Simulation summary

Compound	Space group	System	Theory	Remark	Result	experiment
Mo4SeTe7	Pm	-	r2SCAN+rVV10	-	calculated lowest direct band-gap energy E_dir 0.947 eV	-
CdGaAlSe3Te	P1	-	DFT (LDA)	-	calculated lowest direct band-gap energy E_dir 1.391 eV	-
BaGe4O9	P321	(11-20)-plane biaxial strain: +1.6%, cell clamped out of plane	HSE03	-	calculated lowest direct band-gap energy E_dir 4.736 eV	-
Cu2HgSiSSe3	Cm	-	evGW@r2SCAN	-	calculated lowest direct band-gap energy E_dir 0.565 eV	-
zavaritskite (BiOF)	-	-	DFT-PBEsol	-	calculated lowest direct band-gap energy E_dir 3.002 eV	band gap 3.4 eV
LaAgSeTe	R-3m	-	DFT-PBEsol	-	calculated lowest direct band-gap energy E_dir 1.224 eV	-
Ba2ZnSeO6	Fm-3m	-	DFT-r2SCAN	doubtful: the gap is so narrow that the bands may be crossed or inverted	calculated lowest direct band-gap energy E_dir 0.076 eV	-
C2H18CdN2O12S2	P-1	-	B3LYP+SOC	-	calculated lowest direct band-gap energy E_dir 6.800 eV	-
SiO2	Cc	-0.75% biaxial strain in the (001) plane	DFT-HSE06	-	calculated lowest direct band-gap energy E_dir 7.463 eV	unstrained SiO2 (P42/mnm): optical gap 8.75 eV (single crystal, 290 K, optical absorption threshold)
C2H6Zn	P2_1/c	-	DD-RSH-CAM	-	calculated lowest direct band-gap energy E_dir 7.387 eV	-
Ba2HgAs2	Cmc2_1	-0.8% (001) biaxial strain	M08-SO	-	calculated lowest direct band-gap energy E_dir 1.761 eV	-
Rb2CaF2I2	I4/mmm	-	PBEsol+D3(BJ)	-	calculated lowest direct band-gap energy E_dir 4.008 eV	-
In2Al2BP5	Cm	-1.2% (010) biaxial strain	SCAN+rVV10	-	calculated lowest direct band-gap energy E_dir 0.984 eV	-
C6H4ClN3	P-1	at 1 GPa	HSE06+D3(BJ)	-	calculated lowest direct band-gap energy E_dir 3.694 eV	-
K2CdTiO4	I-4	sheared by +1.12% between the [001] and [110] axes	evGW0@PBEsol	-	calculated lowest direct band-gap energy E_dir 5.262 eV	-
hexagonal SrNiO3	P63/mmc	+2.4% biaxial strain in the (11-20) plane	DFT-HSE06	-	calculated lowest direct band-gap energy E_dir 3.214 eV; strain energy 10.26 meV atom⁻¹; ⟨σ∥⟩ (tension positive) 5.545 GPa	-
Na3VTe4	I-43m	-	evGW@r2SCAN	-	calculated lowest direct band-gap energy E_dir 1.455 eV	-
CaGa4O7	C2/c	uniaxial strain ∥ [010]: +1%	EV93	-	calculated lowest direct band-gap energy E_dir 3.147 eV	-
C14H4S12	P-1	-	N12-SX	-	calculated lowest direct band-gap energy E_dir 2.152 eV	-
BaCu2SiSe4	I222	-	DFT-HSE06	-	calculated lowest direct band-gap energy E_dir 1.746 eV	BaCu2SiSe4 (P3221): band gap 2.62 eV (powder)
C12H12N2Te2	P-1	-	HSE06+D3	-	calculated lowest direct band-gap energy E_dir 2.266 eV	-
Ag3NbO4	I-42m	-	DFT-HSE06	-	calculated lowest direct band-gap energy E_dir 2.081 eV; direction-averaged hole mass mh (harmonic mean) 1.683 m0	-
Cs2YScSe4	P-3m1	-	DFT-PBEsol	-	calculated lowest direct band-gap energy E_dir 2.069 eV	-
Zn2Ga2N2SO	Pm	-	DFT-PBEsol	-	calculated lowest direct band-gap energy E_dir 0.262 eV	-
GaAl6NSb6	Cm	-	mTASK	-	calculated lowest direct band-gap energy E_dir 0.253 eV	-
Ga6AlPSb6	Imm2	-	r2SCAN+D3(BJ)-ATM	-	calculated lowest direct band-gap energy E_dir 0.720 eV	-
GaSc2N3	Cmcm	-1.5% biaxial strain in the (100) plane	DFT-HSE06	-	calculated lowest direct band-gap energy E_dir 2.378 eV	-
delafossite AgAlO2	R-3m	uniaxial strain ∥ [1-100]: -1.6%	DFT-HSE06	-	calculated lowest direct band-gap energy E_dir 4.160 eV; strain energy 2.627 meV atom⁻¹; uniaxial stress σ (positive in tension) -4.652 GPa	-
BaPbSn2O6	Amm2	-1% (001) biaxial strain	HSE06@PBE	-	calculated lowest direct band-gap energy E_dir 2.913 eV	-
perfluoronaphthalene (C10F8)	-	-	HSE06+D3(BJ)	-	calculated lowest direct band-gap energy E_dir 4.017 eV	-
ordered WSe1.25Te0.75	Cm	+3.6% [010] uniaxial strain, lateral dimensions fixed	HSE06@PBE	-	calculated lowest direct band-gap energy E_dir 1.345 eV	-
La3YLu2O9	P3m1	-3% (10-10) biaxial strain	HSEsol	-	calculated lowest direct band-gap energy E_dir 5.135 eV	-